Calculated properties

crystal	symmetry	functional	remark	result	measured
ilmenite-type cadmium metagermanate	-	r²SCAN	-	largest principal effective mass of holes 3.57 m_e; energy separation to the next band at the valence band maximum 0.36 eV; minimum same-k energy spacing from the lowest conduction band to the next near the conduction band minimum 4.20 eV; minimum splitting between the top two valence bands near the VBM 0.00 eV	-
KClO3 (potassium chlorate)	Pnma	r²SCAN	-	calculated Eg 6.1 eV	KClO3 (P21/m): band gap 8.0 eV (reflection and photoemission yield spectra)
KTi3Bi3Te	R-3m	r²SCAN	-	charge-current spin polarization Pj (majority spin positive) 0.0 %; minimum plasma frequency over all directions 0.47 eV; max. eigenvalue of the ωp tensor 2.49 eV; ρλ product 39.9 10⁻¹⁶ Ω m²; product of bulk resistivity and mean free path along the most favourable axis 27.1 10⁻¹⁶ Ω m²; ρλ along the worst axis 727.7 10⁻¹⁶ Ω m²	-
Ba2Nb2O7	Ima2	PBEsol	-	V/N 15 Å^3/atom	-
KNbO2(OH)2	Ama2	GW (G₀W₀@r²SCAN)	-	calculated Eg 4.7 eV	-
Ba2Zn3Bi4	P4mm	r²SCAN+rVV10	-	magnetization M 0.0 Bohr magnetons per atom	-
Li4Ni3Zn3	R-3m	r²SCAN	-	E_form -0.1 eV atom⁻¹	-
K5Sb2Br	I4/mcm	r²SCAN+rVV10	-	calculated Eg 0.9 eV	-
K3AuPo2	R-3c	HSE06	-	calculated smallest valence-to-conduction band separation at the same k-point 2.51 eV	-
ThTe2I2	C2/m	r²SCAN+rVV10, averaged at 300 K	-	avg. mh* 1.44 m_e	-
TlCl (thallium chloride)	Pm-3m	r²SCAN+rVV10	without LO-TO splitting	top zone-centre optical mode 61 cm-1	zone-centre TO phonon 63 cm⁻¹ (infrared reflectivity oscillator fit)
Sr2SF2	P-3m1	the Bethe-Salpeter equation (on r²SCAN's bands)	-	BSE binding energy of the lowest singlet exciton 0.751 eV; energy of the first bright exciton relative to the lowest singlet exciton 314 meV; total oscillator strength of the first bright excitonic transition 1.57 per nm³; exciton singlet–triplet splitting 176.9 meV	-